DFT results

crystal & space group & case & theory & theoretical band gap [eV] & expt. \\
\hline
ordered SnS₁.₂₅Se₀.₇₅ & Cm & - & HSEsol & 1.15 & SnS1.25Se0.75 (alloy, P-3m1): optical gap = 1.71 eV (300 K, piezoreflectance) \\
ordered Mg₀.₅Zn₀.₅O & P4/mmm & (110) surface, film 10.6 angstroms in thickness & LDA & 1.30 & Mg0.5Zn0.5O (alloy, P63mc): band gap = 4.5 eV (film) \\
vacancy-ordered double perovskite Cs₂I₆Sn & - & (111) surface, film 7.0 angstroms in thickness & GGA-PBE & 0.71 & - \\
CsCl-type AlPd & - & (110) surface, film 8.6 angstroms in thickness & GGA-PBEsol & 0.00 & - \\